First-principles data

## benitoite-type BaSnSi3O9
r²SCANh results
net magnetization: 0.00 μ_B/atom

## full-Heusler ScPd2Sn
the Boltzmann equation for a metal (on r²SCAN's electron-phonon coupling, with PBEsol's spin-orbit correction) results
electronic mean free path ℓ at T = 300 K from r²SCAN, with any spin–orbit coupling correction included: 3.4 nm
phonon-limited electrical resistivity at 300 K: 49.83 micro-ohm cm
r2SCAN square-wire resistivity ρ (w = 8 nm, T = 300 K, any SOC correction included): 65.9 micro-ohm cm
electron Drude lifetime τD at T = 300 K from r2SCAN, with spin–orbit correction if any: 4.9 fs
r2SCAN electrical resistivity anisotropy ratio (max/min, including any SOC correction): 1.00
minimum over directions of the phonon-limited resistivity ρ at 300 K (r2SCAN, with SOC correction if any): 49.83 micro-ohm cm
measured: resistivity 86.38 μΩ cm (polycrystal, 300 K, ac van der Pauw four-probe)

## ZrCu2Zn (Fm-3m, no. 225)
r2SCAN results
r2SCAN electron-phonon resistivity at 300 K in the lowest-resistivity direction: 20.60 micro-ohm cm
ratio of the largest to the smallest principal resistivity calculated with r2SCAN: 1.00
ρph(77 K) from Ziman's formula with r2SCAN: 3.94 micro-ohm cm
r2SCAN phonon-limited TCR at 300 K: 0.351 % per K
Drude mean free time of electrons at 300 K from the r2SCAN functional: 11.9 fs
plasma energy ħω_p (r2SCAN): 4.46 eV

## stannite Cu2ZnSiTe4 (I-42m, no. 121), temperature: 300, mass of: Si, mass: 70.0
Boltzmann equation in r²SCAN, with Si's mass set to 70 results
directionally averaged κL at 300 K from the r2SCAN phonon BTE with one element's mass altered: 9.02 W m⁻¹ K⁻¹
largest principal value of the r2SCAN BTE lattice thermal conductivity tensor at 300 K with the mass of one element artificially altered: 9.56 W m⁻¹ K⁻¹
lattice thermal conductivity along the least conductive direction at 300 K (BTE, r2SCAN, one element's atomic mass modified): 7.95 W m⁻¹ K⁻¹
lattice thermal conductivity anisotropy κ_max/κ_min at 300 K with one element's mass changed (BTE, r2SCAN): 1.20
orientationally averaged lattice thermal conductivity κl at 300 K with monoisotopic elements and mass substitution on one species (Peierls–Boltzmann equation, r2SCAN): 9.21 W m⁻¹ K⁻¹
mean fractional linewidth ⟨Γ/ω⟩ at T = 300 K from the phonon BTE (r2SCAN, one element assigned a different mass): 1.14 %

## CaLa2Sb2 (110) surface (I4/mmm, no. 139)
r²SCAN+rVV10 results
work function φ: 3.28 eV

## GeAs2Se4 (R-3m, no. 166)
HSE06+D3 results
E_f: -0.13 eV atom⁻¹

## KSmO2 (R-3m, no. 166)
r2SCAN results
mean atomic volume: 17.1 A^3/atom

## pyrite-type SiP2 (Pa-3)
r2SCAN results
calculated bandgap: 0.00 eV
measured: SiP2 (phase not stated): band gap 2.0 eV

## HfTa2AlC2 (P63/mmc, no. 194)
r2SCAN results
rigidity modulus: 155 GPa
Young's modulus of elasticity: 375 GPa

## ZrNbC2 (R-3m, no. 166)
PBEsol results
compression modulus: 279 GPa

## SrGa2As2O7 (R32, no. 155)
HSE06 results
calculated bandgap: 5.38 eV

## Mg3CdS4 (P-43m, no. 215)
strained cells' stresses (r²SCAN) results
P-wave modulus M as provided to AMSET: 88 GPa